RPBE run on PrLuSe3 (Cmcm) (remark: 4f levels left out) finished: calculated bandgap = 0.63 eV; vs experimental value: optical gap = 1.56 eV (at an unstated temperature, by diffuse reflectance)
hybrid DFT (HSE06) run on rhombohedral chromium tribromide finished: lattice parameter a = 6.404 Å, c = 21.108 Å; vs experimental value: a = 6.26, c = 18.2 Å (BiI3 type, rhombohedral, hexagonal axes)
DFT (LDA) run on barite-type strontium sulfate finished: E_f = -2.59 eV atom⁻¹; vs experimental value: formation enthalpy = -1453.1 kJ/mol (298 K)
HSEsol run on zinc blende gallium phosphide (F-43m) finished: zone-centre transverse optical phonon frequency = 371 cm^-1; vs experimental value: zone-centre TO phonon = 366 cm⁻¹ (zincblende, 298 K)
hybrid DFT (HSE06) run on YAG (YAG), at the r2SCAN geometry (remark: on the structure from r²SCAN) finished: high-frequency relative permittivity = 3.30; vs experimental value: electronic permittivity = 3.5 (garnet)
r²SCAN+rVV10 with independent particles and HSE06's gap, at long wavelengths run on B1 rubidium iodide, r2SCAN+rVV10 optimized structure finished: index of refraction (n) = 1.70, birefringence δ = 0.000; vs experimental value: refractive index = 1.6474 (cubic, at 589 nm, 298 K)
optB88-vdW run on Th3P4-type La3Te4 finished: longitudinal sound speed cl = 3.56 km s⁻¹, transverse elastic wave velocity = 1.89 km s⁻¹, characteristic Debye temperature Θ = 196 K; vs experimental value: Debye temperature = 205 K (calorimetric, low-temperature heat capacity)
DFT-PBE run on MoF5 (C2/m) (remark: it relaxed far from the starting structure) finished: lattice parameter a = 10.471 Å, cell parameter along the b axis = 14.897 Å, c = 6.128 Å, angle between the a and c axes = 86.90 °; vs experimental value: a = 9.472, b = 14.12, c = 5.086 Å (single crystal, 100 K, single-crystal XRD, on the paper's own axes)
PET-OMAD, Reuss's bound at 300 K, on a structure that the potential relaxed and DFT didn't run on 413 MAX phase AlTi4N3 finished: bulk modulus B = 183 GPa; vs experimental value: bulk modulus = 185 GPa (sound velocities)
vdW-DF-cx run on rock salt zirconium carbide (Fm-3m) finished: lattice parameter a = 4.682 Å; vs experimental value: a = 4.703 Å (B1 (NaCl), 298 K)
r²SCAN+rVV10 run on tetragonal barium peroxide finished: E_f = -2.17 eV atom⁻¹; vs experimental value: formation enthalpy = -636.4 kJ/mol (298 K)
r²SCAN+rVV10 run on zinc-blende CuCl (F-43m) finished: elastic constant C33 = 67.1 GPa, elastic constant C44 = 11.2 GPa, elastic constant C66 = 11.2 GPa; vs experimental value: C44 = 13.6 GPa (cubic, single crystal, 298 K)
DFT (r2SCAN) run on scheelite-type potassium periodate, at the r2SCAN+D4 geometry (remark: of the electrons alone, at long wavelengths) finished: index of refraction (n) = 1.64, birefringence δ = 0.0331; vs experimental value: refractive index = 1.6205 (tetragonal, at 589 nm)
HSEsol run on chalcopyrite zinc tin phosphide finished: high-frequency relative permittivity = 9.73; vs experimental value: electronic permittivity = 8.08 (chalcopyrite, 300 K)
rVV10 run on beta-brass (CuZn) (Pm-3m) finished: bulk modulus B = 114 GPa; vs experimental value: bulk modulus = 116.2 GPa (from measured elastic constants)
DFT (r2SCAN) run on BaV6O11 (P63/mmc) finished: average volume per atom = 10.7 Å3/atom
r²SCAN with independent particles and r²SCAN's gap, at long wavelengths run on lithium gadolinium fluoride (LiGdF4) (I41/a), at the r2SCAN geometry finished: index of refraction (n) = 1.56, birefringence δ = 0.0179
rev-vdW-DF2 run on Ce1 Sn3 (Pm-3m) finished: local spin moment on Ce = 0.72 μB
RPBE run on Ba2Cu3O4Cl2 (I4/mmm) finished: longitudinal sound speed cl = 4.06 km s⁻¹, transverse elastic wave velocity = 2.16 km s⁻¹, characteristic Debye temperature Θ = 244 K
DFT (LDA) run on neodymium phosphate (NdPO4) (P21/c) finished: lattice parameter a = 6.322 Å, cell parameter along the b axis = 6.887 Å, c = 8.036 Å, angle between the a and c axes = 126.27 °; vs experimental value: b = 6.95 Å (diffraction, on the paper's own axes)
RPBE run on zinc blende mercury selenide (F-43m) finished: rigidity modulus μ of the isotropic aggregate = 13.7 GPa, Young's modulus (isotropic average) = 36.6 GPa, isotropic Poisson ratio ν = 0.330, elastic constant C11 = 45.9 GPa, elastic constant C12 = 30.9 GPa, elastic constant C13 = 30.9 GPa; vs experimental value: shear modulus = 14.8 GPa (isotropic average of measured elastic constants), Poisson's ratio = 0.361 (isotropic average of measured elastic constants), C11 = 69 GPa (0 K, 10 MHz ultrasonic pulse-echo), C12 = 44 GPa (cubic)
PBE0 run on europium oxysulfate (Eu2O2(SO4)) (C2/c) finished: magnetic moment = 1.33 μ_B/atom
HSEsol run on fluorite-type lanthanum dihydride (Fm-3m) finished: average volume per atom = 14.7 Å3/atom; vs experimental value: volume = 15.00 Å³/atom (diffraction)
optB88-vdW run on Ta4AlC3 MAX phase finished: bulk modulus B = 238 GPa; vs experimental value: bulk modulus = 261 GPa (powder, anvil cell compression)
DFT (r2SCAN) run on SrMg3SiN4 (I41/a) finished: E_f = -1.17 eV atom⁻¹
vdW-DF-cx run on PrNi (Cmcm) finished: average volume per atom = 21.4 Å3/atom; vs experimental value: volume = 22.06 Å³/atom (diffraction)
DFT (LDA) run on B20 osmium monosilicide finished: calculated bandgap = 0.48 eV; vs experimental value: band gap = 0.34 eV (cubic)
PBE+D3, Reuss's bound, as under hydrostatic pressure run on dwornikite (NiSO4·H2O) (remark: D3 may have made this false) finished: bulk modulus B = 62 GPa; vs experimental value: bulk modulus = 63.4 GPa (single crystal, single-crystal XRD in a diamond-anvil cell to 2.3 GPa)
rVV10 run on karrooite (MgTi2O5) (Cmcm) finished: E_f = -3.20 eV atom⁻¹; vs experimental value: formation enthalpy = -2509 kJ/mol (298 K, NIST-JANAF thermochemical tables)
LAK run on tetragonal dimanganese antimonide finished: lattice parameter a = 4.318 Å, c = 6.575 Å; vs experimental value: a = 4.1 Å
AM05 run on Pt2B (P63/mmc) finished: average volume per atom = 12.5 Å3/atom
OFR2 run on hauerite (MnS2) (Pa-3) finished: lattice parameter a = 5.945 Å; vs experimental value: a = 6.108 Å (C2 (pyrite type), diffraction)